h-boron nitride, under uniaxial strain of +2% in the [11̄00] direction by GFN1-xTB (tight binding) (remark: without LO-TO splitting) => highest-frequency Γ mode without LO–TO splitting 1227 cm⁻¹ [lab value: unstrained BN (hexagonal, AA' stacking, P63/mmc): highest zone-centre phonon 1366 cm⁻¹ (Raman spectroscopy)]
LiBaLuTeO₆ (F4̄3m, cubic) by r²SCAN (remark: without LO-TO splitting) => highest-frequency Γ mode without LO–TO splitting 765 cm⁻¹
NaCl-type aluminum phosphide by GFN1-xTB (tight binding) (remark: without LO-TO splitting) => highest-frequency Γ mode without LO–TO splitting 208 cm⁻¹ [lab value: AlP (F-43m): zone-centre TO phonon 54.3 meV]
CSi3O8 (C2) by PBEsol (remark: without LO-TO splitting) => highest-frequency Γ mode without LO–TO splitting 1175 cm⁻¹
FeSi-type cobalt monosilicide by PBEsol (remark: without LO-TO splitting) => highest-frequency Γ mode without LO–TO splitting 451 cm⁻¹ [lab value: highest zone-centre phonon 423.4 cm⁻¹ (B20 cubic, single crystal, 40 K, inelastic neutron scattering)]
Ga2TeSe (R3m), -3.6% biaxial strain in the (0001) plane by r2SCAN+D3(BJ) (remark: without LO-TO splitting) => highest-frequency Γ mode without LO–TO splitting 312 cm⁻¹
PbSi₂Ge₃ (I4̄m2, tetragonal) by PBEsol (remark: without LO-TO splitting) => highest-frequency Γ mode without LO–TO splitting 368 cm⁻¹
In₂AsP (P4̄m2, tetragonal), biaxial ε∥ = +2.4%, (001) plane by r²SCAN (remark: without LO-TO splitting) => highest-frequency Γ mode without LO–TO splitting 290 cm⁻¹
Ti₂W₂CoCu₃ (I4mm, tetragonal) by EAM (force field) (remark: doubtful: it relaxed to a cell whose proportions differ from the given one's by over 8%; without LO-TO splitting) => highest-frequency Γ mode without LO–TO splitting 279 cm⁻¹
HfSSe, atomically thin sheet by PET-OMat-S (machine-learned potential) (remark: without LO-TO splitting) => highest-frequency Γ mode without LO–TO splitting 299 cm⁻¹
Ga₄SnSiO₁₀ (Amm2, orthorhombic), in the Al₄SnSiO₁₀ lattice by PBEsol (remark: without LO-TO splitting) => highest-frequency Γ mode without LO–TO splitting 957 cm⁻¹
Ta₂AsP (P6̄m2, hexagonal) by r²SCAN (remark: without LO-TO splitting) => highest-frequency Γ mode without LO–TO splitting 370 cm⁻¹
LaLuGa2O6 (I-42m) by SevenNet-l3i5 (machine-learned potential) (remark: without LO-TO splitting) => highest-frequency Γ mode without LO–TO splitting 704 cm⁻¹
strontium magnesium tungstate (I4/m, tetragonal), biaxial ε∥ = -1.2%, (001) plane by PBE (remark: without LO-TO splitting) => highest-frequency Γ mode without LO–TO splitting 822 cm⁻¹ [lab value: unstrained Sr2MgWO6 (I4/m): highest zone-centre phonon 857 cm⁻¹ (powder, Raman)]
IrCo₂NiCu₄ (P4/mmm, tetragonal) by PET-OMat-S (machine-learned potential) (remark: without LO-TO splitting) => highest-frequency Γ mode without LO–TO splitting 263 cm⁻¹
HfNb₂TiSi₄ (R3m, rhombohedral) by MACE-MPA-0 (machine-learned potential) (remark: without LO-TO splitting) => highest-frequency Γ mode without LO–TO splitting 354 cm⁻¹
hcp Hf (P63/mmc) by PET-OMAD-S (machine-learned potential) (remark: without LO-TO splitting) => highest-frequency Γ mode without LO–TO splitting 116 cm⁻¹
InGaSc₂N₄ (P4̄2m, tetragonal), in the InGaAl₂N₄ lattice by PBE (remark: without LO-TO splitting) => highest-frequency Γ mode without LO–TO splitting 733 cm⁻¹
Fe2PdPt (P3m1) by PET-OMat-S (machine-learned potential) (remark: without LO-TO splitting) => highest-frequency Γ mode without LO–TO splitting 245 cm⁻¹
CsLiNiF₆ (F4̄3m, cubic) by PBEsol (remark: without LO-TO splitting) => highest-frequency Γ mode without LO–TO splitting 634 cm⁻¹
rock-salt niobium monocarbide, biaxial ε∥ = +0.8%, (001) plane by MEAM (force field) (remark: without LO-TO splitting) => highest-frequency Γ mode without LO–TO splitting 546 cm⁻¹ [lab value: unstrained NbC (Fm-3m): zone-centre TO phonon 17 THz, or 567 cm⁻¹ (zone-centre optical mode, TO and LO not distinguished)]
NiBr2 (R-3m) by r2SCAN+rVV10 (remark: without LO-TO splitting) => highest-frequency Γ mode without LO–TO splitting 223 cm⁻¹
YSc₂N₃ (P3̄m1, trigonal), under uniaxial strain of +1% in the [0001] direction by PBEsol (remark: without LO-TO splitting) => highest-frequency Γ mode without LO–TO splitting 609 cm⁻¹
thorium titanate (C2/c, monoclinic), under uniaxial strain of -0.5% in the [010] direction by PBEsol (remark: without LO-TO splitting) => highest-frequency Γ mode without LO–TO splitting 721 cm⁻¹ [lab value: unstrained ThTi2O6 (brannerite (monoclinic), C2/m): highest zone-centre phonon 765 cm⁻¹ (ceramic, Raman spectroscopy)]